First-principles data

Formula & Symmetry & Method & Remark & Result & expt. \\
\hline
Ba$_{2}$MoO$_{6}$Ta & Fm$\bar{3}$m & DFT (r2SCAN) & - & formation energy -2.99 eV/atom & - \\
ZnV2O6 & P-1 & PBEsol, on the structure from r2SCAN, of the electrons alone & - & refractive index in PBEsol 1.646; birefringence in PBEsol 0.113 & - \\
Ge$_{2}$La$_{4}$Pt$_{3}$Te$_{2}$ & Imm2 & DFT-PBE & - & volume 26.0 Å³/atom & - \\
Eu$_{2}$Se$_{4}$Si & P2$_{1}$ & r2SCAN+rVV10 & - & net magnetic moment 2.00 μB/atom & - \\
Li2MnF4 & P1 & DFT (r2SCAN) & the magnetic order is undecided & largest atomic moment 4.15 μB; magnetisation 0.39 T; lead of parallel spins over the best other order -11 meV per magnetic atom & - \\
Cr$_{2}$FeO$_{7}$ & C2 & r2SCAN+U & - & volume 13.7 Å³/atom & - \\
NaLuW$_{2}$O$_{8}$ (sodium lutetium tungstate) & C2/c & DFT (r2SCAN) & - & density 7.59 g/cm³; energy above competing phases 15 meV/atom; cohesive energy 6.36 eV/atom & - \\
Y2Ni3Al4Si6 & I4/mmm & DFT-PBE & - & density 4.34 g/cm³; energy above competing phases 66 meV/atom; cohesive energy 4.76 eV/atom; states at Fermi level 0.25 per eV per atom & - \\
CsH (cesium hydride) & Pm$\bar{3}$m & hybrid DFT (HSE06) & - & theoretical band gap 0.72 eV & CsH (Fm-3m): band gap = 4.4 eV (at zero pressure) \\
Ac$_{2}$CaS$_{4}$ & I$\bar{4}$2d & DFT (r2SCAN) & - & density 5.79 g/cm³; energy above competing phases 26 meV/atom; cohesive energy 5.48 eV/atom & - \\
B$_{2}$Ca$_{2}$MgNi$_{7}$ & R3m & DFT (r2SCAN) & - & volume 12.5 Å³/atom & - \\
AsTeY & Pnma & r2SCAN+rVV10 & - & volume 25.1 Å³/atom & - \\
behierite (tantalum borate) & - & DD-r2SCANH with spin-orbit coupling & - & theoretical band gap 5.96 eV & - \\
V3Ga & Fm-3m & DFT-PBE & - & volume 13.9 Å³/atom & - \\
Bi$_{2}$F$_{17}$Na$_{2}$Sc$_{3}$ & P$\bar{1}$ & r2SCAN+rVV10 & - & density 4.22 g/cm³; energy above competing phases 65 meV/atom; cohesive energy 4.95 eV/atom & - \\
B$_{2}$Na$_{2}$S$_{5}$ & C2/c & DFT-PBE & - & formation energy -0.72 eV/atom & - \\
In(OH)$_{2}$F·H$_{2}$O & P2$_{1}$ & r2SCAN+rVV10 & - & volume 8.4 Å³/atom & - \\
ILa$_{2}$Ni$_{2}$ & P$\bar{6}$m2 & DFT (r2SCAN) & - & net magnetic moment 0.00 μB/atom & - \\
BiGdPd$_{8}$ & P4/m & DFT (r2SCAN) & the magnetic order is undecided & net magnetic moment 0.71 μB/atom & - \\
KNaO & P$\bar{4}$3m & DFT (r2SCAN) & - & formation energy -1.20 eV/atom & - \\
Ag$_{3}$Cs$_{2}$RbSb$_{2}$ & R$\bar{3}$m & DFT (r2SCAN) & - & net magnetic moment 0.00 μB/atom & - \\
ClInS$_{4}$Sb$_{2}$ & C2/m & hybrid DFT (HSE06) & - & theoretical least direct gap 2.25 eV & band gap = 1.8 eV (UV-vis diffuse reflectance) \\
GeNiYb$_{2}$ & Amm2 & DFT-PBE & - & theoretical band gap 0.00 eV & - \\
LiAuS & Fddd & evGW0 from r2SCAN & - & least direct gap by evGW0 2.58 eV & - \\
Cs$_{2}$HgSn & P6$_{3}$/mmc & DFT (r2SCAN) & - & density 5.35 g/cm³; energy above competing phases 104 meV/atom; cohesive energy 1.52 eV/atom; states at Fermi level 0.06 per eV per atom & - \\
Ca$_{2}$O$_{6}$SrW & P2$_{1}$ & DFT (r2SCAN) & - & volume 13.4 Å³/atom & - \\
BO$_{6}$PSi & P2$_{1}$2$_{1}$2$_{1}$ & an optimally tuned hybrid (PBE-based) & - & theoretical excess of the least direct gap over the band gap, by the optimally tuned hybrid 0.00 eV; tuned share of exact exchange at short range 39.0 %; spread of the Wannier function that it's tuned on 1.20 Å² & - \\
BaPS$_{3}$ & P2$_{1}$/c & DFT (r2SCAN) & - & shear modulus 13 GPa; Young's modulus 34 GPa & - \\
InPdY & P$\bar{6}$2m & DFT-PBE & - & density 7.75 g/cm³; energy above competing phases -43 meV/atom; cohesive energy 4.23 eV/atom; states at Fermi level 0.84 per eV per atom & - \\
BNaO$_{8}$S$_{2}$ & I$\bar{4}$ & DFT (r2SCAN) & - & formation energy -1.73 eV/atom & - \\
CoCO$_{3}$ (cobalt carbonate) & R$\bar{3}$c & DFT (r2SCAN) & - & net magnetic moment 0.00 μB/atom & - \\
TlAl2AsO6 & C2/m & r2SCAN+rVV10 & - & shear modulus 41 GPa; Young's modulus 105 GPa & - \\